Simulation summary

[GW (G0W0 from PBE)] 2H-SiGe, (0001) biaxial strain, ε = +2%: calculated direct band gap = 0.702 eV
[DFT (PBE)] 4H-SiC, 6 GPa: min. optical phonon freq. at Γ (imag. as negative) = 190.8 cm⁻¹, mean electronic dielectric constant ε∞ = 7.058 [measured: SiC (4-layer polytype, P63mc) at ambient pressure: electronic permittivity 6.56 (in the basal plane, long-wavelength limit of Cauchy fit to measured indices)]
[GLLB-SC] α-cristobalite-like CO2: calculated energy gap = 10.39 eV
[PET-OMAD-S (machine-learned potential)] SnGe (I-4m2, #119), (110) biaxial strain, ε = -1%: volume per atom = 22.3 A^3/atom
[DFT (r2SCAN)] LaGa6 (Pm-3m, #221) (remark: without LO-TO splitting): highest-frequency Γ mode without LO–TO splitting = 401 cm⁻¹
[DFT (PBE)] InBN2 (P3m1, #156): E_form = 0.24 eV per atom
[hybrid DFT (HSE06)] Al2SnO5 (Pnma, #62): calculated energy gap = 4.37 eV
[DFT (PBE)] Ge5Si9 (C2, #5), (001) biaxial strain, ε = +0.8%: electron effective mass = 0.28 mₑ
[WC] TaNbC2 (P-6m2): calculated energy gap = 0.00 eV
[DFT (PBE)] AgAlTe2 (P4/mmm, #123), 1 GPa: a = 4.128 Å, unit-cell edge length c = 5.778 Å, density = 6.577 g/cc, average nearest-neighbor distance ⟨dNN⟩ = 2.889 Å, average Al-site bond length (6 nearest neighbors) = 2.909 Å
[HSE06@PBE] MgCdZn2O4 (P3m1, #156): calculated direct band gap = 1.838 eV
[PET-OMat-S (machine-learned potential)] Co2Ni2SnSi7 (Fmm2, #42): K0 = 149 GPa
[rev-vdW-DF2] Ge2SSe (P21/m, #11), under uniaxial strain of -1.6% in the [100] direction: longest center-to-vertex distance in the S coordination polyhedron = 2.498 Å, avg. transverse strain εT = 0.444 %
[PET-OMat-S (machine-learned potential)] In3AlSb4 (R3m), +4.5% biaxial strain in the (0001) plane: E_strain = 34.34 meV/atom, half-trace of the in-plane stress tensor (compression negative) = 3.255 GPa
[hybrid DFT (HSE06)] SnGeO4 (Cmmm, #65): calculated direct band gap = 2.356 eV
[HSE06@PBE] LiBaB3S6 (Cc), +1% biaxial strain in the (001) plane: calculated direct band gap = 4.024 eV